Calculated properties

crystal, symmetry, case, functional, remark, E_vac − E_VBM [eV], lab value
BiIr₂NbS₈, -, sheet, r2SCAN, doubtful, 6.07, -
YSc₂InN₄ (100), I-4m2, 9.3 Å film, PBEsol, -, 3.76, -
1T-hafnium disulfide, P-3m1, "sheet, 2 layers", LDA, -, 6.50, -
antifluorite magnesium germanide (111), -, 3.7 Å film, HSE06@PBE, -, 3.81, -
sodium hydride (110), Fm-3m, 10.2 Å film, r2SCAN, -, 4.35, -
tetragonal zircon bismuth vanadate (110), -, 10.5 Å film, PBE, -, 7.64, -
SnCdO2, -, sheet, r2SCAN, doubtful, 5.58, -
Bi₂Te₂Se, R-3m, "sheet, 3 layers", PBE+D3, -, 5.04, -
M-type LuTaO4, C2/c, "(010) surface, 10.9 Å film", PBE, -, 7.16, -
CaZn₂As₂ (10-11), P-3m1, 9.7 Å film, PBEsol, -, 4.69, -
4H-tin disulfide, -, "sheet, 1 layer", LDA, -, 6.93, SnS2 (P-3m1): ionisation energy = 6.54 eV
ordered InP₀.₆As₀.₄ (100), I-4m2, 4.3 Å film, TPSS, -, 5.18, -
HfOTe, P3m1, "(11-20) surface, 3.5 Å film", PBEsol, -, 5.95, -
zircon (ZrSiO₄), -, "(110)-oriented surface, 9.4 Å film", PBEsol, -, 7.84, -
tetragonal β-bismuth oxide (001), -, 5.5 Å film, PBEsol, -, 6.45, -
ordered Sn₀.₂₅Ge₀.₇₅ (11-20), P3m1, "6.2 Å film, hydrogen-capped", r2SCAN, -, 5.12, -
zinc selenide (110), -, 10.0 Å film, HSE06, -, 6.29, ionisation energy = 6.82 eV ((110) face)
ordered Hf₀.₅Ti₀.₅Se₂, C2/m, "sheet, 3 layers", r2SCAN+D3(BJ), -, 5.57, -
monoclinic dicopper tin trisulfide (010), -, 11.4 Å film, PBEsol, -, 4.92, "Cu2SnS3 (Cc): ionisation energy = 5.18 eV (powder, photoemission yield spectroscopy)"
Mg3P2, P-3m1, "(11-20) surface, 6.2 Å film", PBE, -, 4.63, -
CsNiCl3-type cesium cadmium bromide (10-10), -, 6.6 Å film, r2SCAN, -, 6.05, -
Sn₃SeTe₂ (10-10), P-3m1, 7.6 Å film, PBEsol, -, 4.85, -
zinc-blende GaBi, F-43m, "(110) surface, 9.0 Å film", r2SCAN, -, 4.19, -
GaAl₂N₃ (11-20), P-3m1, 5.8 Å film, r2SCAN, -, 4.81, -
KAuS (100), Cmcm, 6.3 Å film, WC, -, 4.60, -
zinc-blende CdS, F-43m, "(110) surface, 16.8 Å film", PW91, -, 6.09, "CdS (phase not stated): ionisation energy = 6.7 eV (single crystal, (110) face, 1x1 surface)"
Mg₃Zn₂CdTe₆ (10-10), P31m, 20.1 Å film, PBEsol, -, 5.50, -
bismuth selenoiodide (010), Pnma, 6.3 Å film, HSE06@PBE, -, 6.08, BiSeI (Pnma): ionisation energy = 6.3 eV (approximate; BiOI contamination observed on sample surface)
ordered Ge₀.₅Si₀.₅O₂ (110), C222₁, 10.2 Å film, optB88-vdW, -, 8.55, -
Cd₅HgS₆ (010), Cm, 12.6 Å film, LDA, -, 5.92, -
Sn₂Sb₂Se₅ (010), Cm, 5.9 Å film, LDA, -, 5.06, -
HInO₂ (100), Pmn2₁, 11.7 Å film, r2SCAN, -, 6.53, -